Calculations on KGaS2 (space group I4/mcm) with DFT (PBEsol) yield a c13 of 9.41 GPa, a c33 of 112.2 GPa, a c44 of 14.92 GPa, a Poisson's ratio from the Hill-averaged bulk and shear moduli of 0.239, a longitudinal wave velocity of the polycrystalline aggregate of 4.177 km/s and a transverse elastic wave velocity in the polycrystal of 2.445 km/s. With DFT-LDA, we obtain for CaCo2Ge2 (space group I4/mmm) a theoretical band gap E_g of 0.00 eV. Calculations on AgBa2Br5 (space group C2/c) with r2SCAN+rVV10+SOC (remark: doubtful: it includes the strain energy of another functional's geometry) yield an E_form of -2.21 eV per atom. Calculations on Cs4Si2AsP3 (space group Cm) with HSE06 hybrid DFT yield a reciprocal of the direction-averaged inverse hole effective mass of 0.797 m_0, a VRH shear modulus G of 9.15 GPa, a Hill-averaged Young's modulus of 23.23 GPa, a highest Γ-point phonon frequency of the simulation cell of 475.7 cm⁻¹, an energy of mixing ΔE_mix (reference states: Cs2SiP2 and Cs2SiAs2, both in space group Ibam) of 1.183 meV per atom and a Poisson's ratio from the Hill-averaged bulk and shear moduli of 0.270. With r2SCAN-L, we obtain for In3GaB2As6 (space group P3m1) a theoretical band gap E_g of 0.00 eV. Calculations on GaAl5P5As (space group Cm) (-1% biaxial strain in the (001) plane) with r2SCAN meta-GGA yield a lowest ω_opt(Γ) (< 0 if imaginary) of 88.10 cm⁻¹, a one-third of the trace of the high-frequency dielectric tensor of 7.793 and a n_∞ (orientational average) of 2.792. Calculations on MnFeZn4 (space group P4/mmm) (+1.6% uniaxial strain along [100]) with TM yield a magnetization M of 0.92 μB per atom. Calculations on KSrI3 (space group Cmcm) with DFT (PBEsol) yield a cell volume per atom of 42.2 Å³/atom. Calculations on Sr2IrZn (space group R3m) with DFT (PBEsol) yield an E_form of -0.26 eV per atom. With r2SCAN meta-GGA, we obtain for rocksaline MgMoN2 (-0.8% uniaxial strain along [11-20]) an average strain perpendicular to the loading direction of 0.159 %. With HSE06+D3, we obtain for PbCl4 (space group I-42m) a cell volume per atom of 34.8 Å³/atom. Experimentally, PbCl4 (C2/c) has a volume of 30.40 Å³/atom (150 K, diffraction). Calculations on MgV2I6 (space group C2/m) with DFT-LDA (remark: doubtful: it includes the strain energy of another functional's geometry) yield an E_form of -0.89 eV per atom. Calculations on InAl4P3As2 (space group Imm2) (-3.6% biaxial strain in the (001) plane, other dimensions held) with r2SCAN meta-GGA (remark: without LO-TO splitting) yield a top zone-centre optical mode of 490 cm⁻¹. With PET-OMat-S+D3(BJ) (machine-learned potential), we obtain for NbAs2 (space group C2/m) (+0.5% biaxial strain in the (001) plane) a lowest ω_opt(Γ) (< 0 if imaginary) of 126.2 cm⁻¹. Calculations on CoGa2Se4 (space group I-42m) (on the lattice of MnGa2Se4) with HSE06 hybrid DFT yield a largest atomic spin magnetic moment of 2.611 μB. Calculations on ZrAuInSn (space group Pmmm) with DFT (PBEsol) yield an intrinsic resistivity at 300 K of 21.3 micro-ohm cm. Calculations on Ca2FeN2 (space group C2/m) with SOGGA (remark: not the ground state) yield a magnetization M of 0.39 μB per atom. With mBJ, we obtain for BeTlAlSe4 (space group I-4) a reciprocal of the direction-averaged inverse hole effective mass of 0.465 m_0. With DFT-LDA, we obtain for InGeP (space group Cm) a near-Fermi-level density of states (DOS, window half-width ≈ 0.2 eV) of 0.439 states/eV per atom and a mean Fermi velocity ⟨v_F⟩ of 9.497 10⁵ m/s. Calculations on Cd2HgSe3 (space group Cc) (+1.5% biaxial strain in the (001) plane, other dimensions held) with r2SCAN meta-GGA yield an E_strain of 4.637 meV per atom and a ⟨σ_∥⟩ (tension positive) of 1.644 GPa. With HISS, we obtain for hexagonal ZnTiO3 (+1.2% biaxial strain in the (0001) plane) a theoretical smallest direct gap of 5.531 eV. In the lab, unstrained ZnTiO3 (R-3) shows a band gap of 3.1 eV. With HSE06+D3(BJ), we obtain for W2SeSTe2 (space group P1) a bulk elastic modulus of 63 GPa. Calculations on KAlSeTe (space group I212121) (+2.4% uniaxial strain along [010]) with DFT (PBEsol) yield a lowest ω_opt(Γ) (< 0 if imaginary) of 39.82 cm⁻¹, a one-third of the trace of the high-frequency dielectric tensor of 5.293 and a n_∞ (orientational average) of 2.301. Calculations on Mn3Si (space group Fm-3m) (-3.6% uniaxial strain along [001]) with DFT (PBEsol) (remark: doubtful) yield a crystal density of 7.511 g/cm^3, an average nearest-neighbor distance ⟨d_NN⟩ of 2.403 angstrom, a minimum distance from Si to its nearest neighbors of 2.403 angstrom, a longest center-to-vertex distance in the Si coordination polyhedron of 2.403 angstrom and an average strain perpendicular to the loading direction of 1.358 %. As measured, unstrained Mn3Si (cubic, Fm-3m) has a density of 6.6 g/cm³ (theoretical density). Calculations on CrAu5 (space group P2/m) with MACE-MPA-0 (machine-learned potential) (remark: not the ground state) yield a bulk elastic modulus of 132 GPa. Calculations on CuSnF6 (space group P-1) (-1.5% uniaxial strain along [010]) with HSE06 hybrid DFT yield a largest atomic spin magnetic moment of 0.868 μB, an E_strain of 0.244 meV per atom and a σ (uniaxial, tension positive) of -0.291 GPa. Calculations on SrTiSb (space group I4/mmm) (+0.5% biaxial strain in the (110) plane) with r2SCAN meta-GGA yield a near-Fermi-level density of states (DOS, window half-width ≈ 0.2 eV) of 0.958 states/eV per atom, an E_strain of 0.434 meV per atom and a ⟨σ_∥⟩ (tension positive) of 0.520 GPa. Calculations on Ca3SeC3 (space group P-6m2) (+2% biaxial strain in the (0001) plane, other dimensions held) with HLE17 yield a theoretical smallest direct gap of 2.272 eV. Calculations on NaAlSe2 (space group R-3m) with PBEsol+D3 yield a reciprocal of the direction-averaged inverse hole effective mass of 0.535 m_0, a VRH shear modulus G of 37.47 GPa, a Hill-averaged Young's modulus of 91.32 GPa, a c11 of 120.4 GPa and a c12 of 31.09 GPa. With r2SCAN meta-GGA, we obtain for Heusler FeCo2Ge (space group Fm-3m) (+1.2% uniaxial strain along [110]) a crystal density of 8.774 g/cm^3, an average nearest-neighbor distance ⟨d_NN⟩ of 2.464 angstrom, a minimum distance from Ge to its nearest neighbors of 2.464 angstrom, a longest center-to-vertex distance in the Ge coordination polyhedron of 2.484 angstrom and an average strain perpendicular to the loading direction of -0.330 %. Calculations on Zr4Ag4AlGa3 (space group Imm2) with HSE06 hybrid DFT yield a theoretical band gap E_g of 0.00 eV. With r2SCAN meta-GGA, we obtain for RbAsH2 (space group Imm2) (remark: without LO-TO splitting) a top zone-centre optical mode of 2137 cm⁻¹.